| formula | space group | system | functional | remark | static dielectric constant ε_0 | experimental value |
|---|---|---|---|---|---|---|
| HgSe | P3221, no. 154 | - | DFT (PBE) | doubtful | 16.9 | HgSe (phase not stated): static permittivity 25.6 (298 K, at 10 kHz to 1 MHz) |
| PbZnSSe | R3m, no. 160 | at the lattice parameters of PbCdSSe | DFT (PBE) | - | 17.0 | - |
| ZnTe | - | - | DFT (PBEsol) | doubtful | 11.5 | static permittivity 9.7 |
| CdZn2Te3 | P3m1, no. 156 | -2% strain applied along the [1-100] axis | DFT (PBE) | doubtful | 12.4 | - |
| hexagonal GaP | - | - | DFT (PBE) | doubtful | 12.6 | GaP (zincblende, F-43m): static permittivity 11.1 (300 K) |
| Al2O3 | R-3, no. 148 | +1% strain applied along the [0001] axis | PBE+D3(BJ) | - | 9.7 | unstrained Al2O3 (α, R-3c): static permittivity 9.5 |
| Sr2InTaO6 | I4/m, no. 87 | - | DFT (PBEsol) | - | 27.3 | - |
| CaZrO3 | P3m1, no. 156 | +2% isotropic strain within the (0001) plane | DFT (PBE) | - | 25.0 | unstrained CaZrO3 (perovskite, Pnma): static permittivity 28 (ceramic) |
| A-La2O3 | - | - | DFT (PBE) | - | 30.5 | static permittivity 30 (approximate value) |
| Ca3PI3 | Pm-3m, no. 221 | - | DFT (PBE) | - | 26.3 | - |
| wurtz-stannite Li2CdSnS4 | - | - | DFT (PBEsol) | - | 8.0 | - |
| MgZn3O4 | P3m1 | -1% biaxial strain in the (0001) plane | DFT (PBE) | doubtful | 8.9 | - |
| Ge3N4 | Fd-3m, no. 227 | at the lattice parameters of Si3N4 | DFT (PBE) | - | 12.1 | Ge3N4 (phase not stated): static permittivity 6.5 (film) |
| AlN | - | +0.8% isotropic strain within the (10-10) plane | PBE+D3(BJ) | - | 8.6 | unstrained AlN (wurtzite, P63mc): static permittivity 8.5 (300 K) |
| Mg4PdO6 | R-3c, no. 167 | - | DFT (PBE) | - | 19.8 | - |
| ordered Sc0.5In0.5N | R-3m, no. 166 | -2% isotropic strain within the (0001) plane | DFT (PBE) | - | 41.1 | - |
| YInN2 | P3m1, no. 156 | - | DFT (PBEsol) | - | 41.8 | - |
| AgCu3O2 | R-3m, no. 166 | - | DFT (PBEsol) | doubtful | 11.2 | - |
| Sc2InAlN4 | Pmmm, no. 47 | pressurized to 10 GPa | DFT (PBEsol) | doubtful | 54.7 | - |
| LiBr | Fm-3m, no. 225 | at the lattice parameters of LiCl | DFT (PBEsol) | - | 7.5 | unstrained LiBr (NaCl type, Fm-3m): static permittivity 13.2 (infrared reflectivity oscillator fit) |
| YSc2InN4 | P2/m, no. 10 | +1% strain applied along the [001] axis | DFT (PBE) | doubtful | 60.4 | - |
| Li2TiMoO6 | R3, no. 146 | - | DFT (PBE) | - | 33.1 | - |
| Al2CS | R3m, no. 160 | -3.6% isotropic strain within the (0001) plane | DFT (PBE) | - | 11.1 | - |
| NiAs-type MgTe | - | +1% isotropic strain within the (10-10) plane | DFT (PBEsol) | - | 19.7 | unstrained MgTe (β, wurtzite, P63mc): static permittivity 6.1 |
| wurtzite MgS | P63mc | - | DFT (PBEsol) | - | 6.8 | MgS (rock salt, Fm-3m): static permittivity 11 |
| sulvanite Cu3VS4 | P-43m, no. 215 | - | DFT (PBEsol) | - | 7.8 | - |
| rock-salt AgCl | Fm-3m | - | DFT (PBEsol) | - | 12.2 | static permittivity 11.15 (295 K) |
| ordered Sc0.5Ga0.5N | R3m, no. 160 | - | DFT (PBE) | - | 12.7 | - |
| MgGa2GeN4 | I-4, no. 82 | +1.5% isotropic strain within the (110) plane | DFT (PBEsol) | - | 10.3 | - |
| GaAlN2 | P4/mmm | - | DFT (PBEsol) | - | 30.4 | - |
| Li2PbTeO6 | R3, no. 146 | - | DFT (PBE) | doubtful | 18.5 | - |
| ScTaO4 | Pc, no. 7 | pressurized to 12 GPa | DFT (PBEsol) | - | 19.5 | - |